Simulation summary

| formula | space group | system | theory | result | measured |
|---|---|---|---|---|---|
| CuAu-ordered GaAlN₂ | - | - | GGA-PBEsol | lowest zone-center optical phonon frequency (negative if imaginary) 252.3 cm⁻¹; ε∞ (isotropic average) 5.210; n∞ (orientational average) 2.283; linear birefringence (e-ray index minus o-ray index) -0.006 | Al0.5Ga0.5N (alloy, P63mc): electronic permittivity = 4.4 (film, in the basal plane, infrared ellipsometry) |
| MgZnSe2 | R-3m | - | GGA-PBEsol | volume per atom 19.3 Å3/atom | - |
| 2H-Si | - | +2.4% uniaxial strain along [11-20], other dimensions held | GFN1-xTB (tight binding) | ΔE vs. the undeformed cell 5.661 meV per atom; uniaxial normal stress (compression negative) 3.326 GPa | - |
| Mg2Si | Fm-3m | +0.8% uniaxial strain along [111] | GGA-PBEsol | volume per atom 21.2 Å3/atom | unstrained Mg2Si (Fm-3m): volume = 21.34 Å³/atom (diffraction) |
| Sr₂ZnN₂ | I4/mmm | - | GW (G0W0 from PBE) | computed smallest valence-to-conduction band gap at the same k-point 1.680 eV | - |
| B1 LiCl | - | - | GGA-PBE | K0 32 GPa | bulk modulus = 31.53 GPa (rock salt, single crystal, from stiffness constants) |
| zinc-blende GaP | F4̄3m | -1% biaxial strain in the (111) plane | PBE+D3(BJ) | ΔE vs. the undeformed cell 2.574 meV per atom; mean biaxial stress (tension positive) -2.071 GPa | - |
| zircon-type LuPO4 | I41/amd | - | HSE | computed smallest valence-to-conduction band gap at the same k-point 7.991 eV | band gap = 8.3 eV |
| VFeBi | F4̄3m | - | GGA-PBEsol | crystal density 10.44 g/cc; mean nearest-neighbor separation 2.536 Å; a 5.857 Å; average Bi-site bond length (4 nearest neighbors) 2.536 Å | - |
| rhombohedral KNbO₃ | R3m | - | GW (G0W0 from LDA) | computed bandgap energy 3.59 eV | - |
| Na₃Li₅O₄ | P4̄3m | - | GGA-PBEsol | largest normal-mode wavenumber at the simulation cell's Brillouin-zone center 543.6 cm⁻¹ | - |
| TiMo₃Al₂C₂ | P3m1 | - | GGA-PBEsol | K0 192 GPa | - |